Calculations on Bi1 O6 Os1 Ti1 (P312) with DFT (r2SCAN) yield an average volume per atom of 13 Å^3/atom.
With DFT (r2SCAN), we obtain for Ca1 In1 Pt2 (Pmma) an average volume per atom of 21 Å^3/atom.
Calculations on B2 Ga1 Nb2 (P4/mbm) with DFT (r2SCAN) yield an average volume per atom of 12 Å^3/atom.
With DFT (r2SCAN), we obtain for Li6Dy4S9 (R3m) an average volume per atom of 20 Å^3/atom.
With hybrid DFT (HSE06), we obtain for P2 Sn1 Zn1 (Pmc2_1) an average volume per atom of 23 Å^3/atom.
Calculations on Ba2 S6 Zr1 (P4_2/nmc) with r2SCAN+rVV10 yield an average volume per atom of 24 Å^3/atom.
Calculations on La1 Sn1 Zn1 (P6_3/mmc) with DFT (r2SCAN) yield an average volume per atom of 26 Å^3/atom.
With r2SCAN+U+rVV10, we obtain for Cl6 Cs2 Na1 V1 (Fm-3m) an average volume per atom of 27 Å^3/atom. Measurements on Cl6 Cs2 Na1 V1 (Fm-3m) find a volume of 27.72 Å³/atom (296 K, diffraction).
Calculations on Cl9 Cs3 W2 (P-3m1) with r2SCAN+U+rVV10 yield an average volume per atom of 29 Å^3/atom. Experimentally, Cl9 Cs3 W2 (P63/mmc) has a volume of 28.83 Å³/atom (diffraction).
Calculations on CoPd3Al6 (P3m1) with DFT (r2SCAN) yield an average volume per atom of 15 Å^3/atom.
Calculations on F7 Ni2 (I4/mmm) with DFT (r2SCAN) yield an average volume per atom of 12 Å^3/atom.
With DFT (r2SCAN), we obtain for F2 K1 Li1 (I-42d) an average volume per atom of 14 Å^3/atom.